Computed values

When Ag1 Ni1 (R-3m) (using the NiCu cell parameters) is calculated with AM05 (remark: doubtful), the density of states N(E) averaged over approximately E_F ± 0.2 eV is 0.785 states/eV per atom and the spin polarization near the Fermi level is -18.00 %.
As measured, LiI (Fm-3m) has a band gap of 5.9 eV. When LiI (Fm-3m) is calculated with RPBE, the calculated E_g (direct) is 4.479 eV.
We ran rigid-ion Morse (force field) on monoclinic ZrO₂ (P2₁/c) ((100) in-plane biaxial strain of +1.6%) and found that its strain energy per atom is 8.932 meV atom⁻¹ and its mean biaxial stress (tension positive) is 7.396 GPa.
When Ge1 Sn1 (P6₃mc) is calculated with GFN1-xTB (tight binding), the V/N is 28.3 Å^3/atom.
When Co2 Ge1 Ir2 Si3 (Pm) is calculated with PBEsol, the average Ir-site bond length (10 nearest neighbors) is 2.634 Å.
When InGa3N4 (Amm2) (-0.5% biaxial strain in the (010) plane) is calculated with PBE, the electron effective mass m* is 0.09 mₑ.
When ZnO (P63mc) is measured, the volume is 11.80 Å³/atom (diffraction). We ran WC on wurtzite ZnO (P6₃mc) and found that its V/N is 11.9 Å^3/atom.
In experiments on Bi1 Pd1 (P63/mmc), the volume is 22.04 Å³/atom (diffraction). We ran PBEsol on Bi1 Pd1 (P6₃/mmc) and found that its V/N is 22.1 Å^3/atom.
When a nanosheet of In2 S1 Se1 is calculated with PBE (remark: doubtful), the ionisation energy is 5.64 eV.
We ran PBEsol on Co4 Ni1 Si10 (Immm) (pressure: 8 GPa) and found that its V/N is 12.1 Å^3/atom.
In the lab, BeO (P63mc) shows a band gap of 10.6 eV. When wurtzite BeO (P63mc) is calculated with HSE06@PBE, the calculated E_g (direct) is 9.508 eV.
Experimentally, AlAs (F-43m) has a smallest direct gap of 3.0 eV (298 K). When wurtzite AlAs (P6₃mc) is calculated with HSEsol, the calculated E_g (direct) is 2.470 eV.
When Ni1 Pt3 Si4 (Pm) is calculated with SevenNet-0 (machine-learned potential) (remark: without LO-TO splitting), the highest optical phonon frequency at Γ is 359 cm-1.
We ran MACE-MPA-0 (machine-learned potential) on Al2 Mn2 Pb1 Sn1 (P4mm) (remark: without LO-TO splitting) and found that its highest optical phonon frequency at Γ is 261 cm-1.
When N2 S1 Th2 (I4/mmm) is calculated with PBEsol (remark: doubtful), the electron effective mass m* is 0.79 mₑ.
When Sb1 Sn1 (P-6m2) is calculated with rSCAN, the E_form is 0.29 eV atom⁻¹.
We ran PBE on a nanosheet of Mo1 Se1 Te1 (remark: doubtful) and found that its electron affinity χ is 3.51 eV.
When As4 Mn3 W2 (P6₃/mmc) is calculated with PBE, the magnetic moment is 1.05 μB/atom.
When Ge5 P8 Si1 (Pm) is calculated with PBEsol, the V/N is 22.2 Å^3/atom.
We ran PBE on H1 Lu1 O1 (Fddd) (pressure: 9 GPa) and found that its V/N is 12.4 Å^3/atom.
When Mo1 O9 Te2 (Cmmm) is calculated with LDA (remark: doubtful: it includes the strain energy of another functional's geometry), the E_form is -1.37 eV atom⁻¹.
When Fe1 In4 Mn1 O8 (F-43m) ((001) in-plane biaxial strain of +2%) is calculated with PW91 (remark: not the ground state; doubtful), the density of states N(E) averaged over approximately E_F ± 0.4 eV is 0.225 states/eV per atom and the spin polarization near the Fermi level is -89.98 %.
We ran r2SCAN+D3(BJ) on Al3 In2 Sb5 (R3m) and found that its E_form is -0.20 eV atom⁻¹.
When AgNi2BiO4 (C2/m) is calculated with PBE+U, the E_form is -0.97 eV atom⁻¹.